DFT results

compound  symmetry  system  method  remark  result  measured
cobalt metal (Co)  #225  -  LDA  -  bulk modulus 273 GPa  bulk modulus = 187 GPa (fcc)
InCo2Sb  #225  pressurized to 4 GPa  r²SCAN  -  volume 15.0 Å³/atom  -
Si3C2Ge  #8  under biaxial strain of -0.75% in the (001) plane  r²SCAN  -  lattice constant a 12.01 Å; lattice constant b 3.269 Å; lattice constant c 8.340 Å; density 3.820 g/cm³; mean distance to the nearest neighbour 1.973 Å; shortest distance from Si to its first shell of neighbours 1.878 Å  -
Ge3Si  #156  -1% strain applied along the [0001] axis  PBEsol  without LO-TO splitting  highest zone-center phonon frequency 396 cm-1  -
SnPbTe2  #51  under biaxial strain of +0.5% in the (001) plane  PBEsol  doubtful  density of states within about 0.2 eV of the Fermi level 0.117 states/eV per atom  -
La4InSnGe4  P4/m  -  SevenNet-0 (machine-learned potential)  -  lowest optical phonon at the zone centre (negative if imaginary) 34.19 cm⁻¹  -
PtTiS4  #156  -  PBE+D3(BJ)  -  volume 18.8 Å³/atom  -
Co2Mn2N  #123  ε_biax = +2% in the (110) plane, all other strains zero  PBEsol  -  calculated band gap 0.00 eV  -
Al4C2Si  R3m  -  PET-MAD-S 1.6 (machine-learned potential)  doubtful: it relaxed to a cell whose proportions differ from the given one's by over 8%  bulk modulus 104 GPa  -
Si2CGe  #160  ε_biax = +1% in the (0001) plane, all other strains zero  PBE  -  calculated band gap 0.00 eV  -
zinc-blende gallium mononitride  -  -  PBE+D3  -  shear modulus (Hill average) 102.3 GPa; Young's modulus (Hill average) 257.2 GPa; energy relative to the wurtzite structure 4.50 meV/atom; Poisson's ratio (Hill average) 0.257; Vickers hardness (empirical estimate) 15.45 GPa  Knoop hardness = 1830 kgf/mm² (zincblende); GaN (F-43m): Young's modulus = 293 GPa (film, Berkovich nanoindentation); GaN (P63mc): shear modulus = 123 GPa (isotropic average of measured elastic constants), Poisson's ratio = 0.23 (biaxial strain, survey of literature data, x-ray lattice strain)
Ti7HfSi8  #6  under biaxial strain of -4.5% in the (001) plane  PBEsol  -  longest distance from Ti to its first shell of neighbours 2.810 Å; strain normal to the (001) plane 4.689 %  -
niobium monophosphide (NbP)  #109  under biaxial strain of +0.75% in the (110) plane  PBEsol  -  strain normal to the (110) plane -0.313 %  -
AlScLa2O6  #225  -  r²SCAN  -  calculated band gap 3.71 eV  -
zinc germanium dinitride (ZnGeN2)  #160  pressurized to 12 GPa  PBEsol  -  volume 10.8 Å³/atom  ZnGeN2 (Pna21) at ambient pressure: volume = 11.40 Å³/atom (diffraction)
Cd6SiGeO2  #44  -  PBEsol  -  density of states within about 0.2 eV of the Fermi level 0.202 states/eV per atom  -
platinum disulphide (PtS2)  -  ultrathin sheet  PBE  without LO-TO splitting  highest zone-center phonon frequency 325 cm-1  -
Al2SeS  #187  under biaxial strain of +1.6% in the (0001) plane  PBEsol0  -  calculated band gap 2.53 eV  -
FeCoPt2  F-43m  -  EAM (force field)  -  volume 12.3 Å³/atom  -
NbBiSr2O6  #123  -  PBE  -  calculated band gap 0.00 eV  -
Zn2Co3O8  #186  under biaxial strain of +0.5% in the (0001) plane  PBEsol  -  net magnetic moment 0.23 μB/atom  -
Hf2Se3S  -  ultrathin sheet, uniaxially strained by +0.8% along a shortest lattice vector  PBE  -  electron affinity 5.00 eV  -
NbAlMn2S6  #146  keeping the Cd2AlNbS6 lattice  PBE  -  mean distance to the nearest neighbour 2.433 Å; mean distance from the Mn site to its first shell of neighbours 2.628 Å  -
Au3Se2  #113  -  PBE+SOC  -  density of states within about 0.2 eV of the Fermi level 0.667 states/eV per atom  -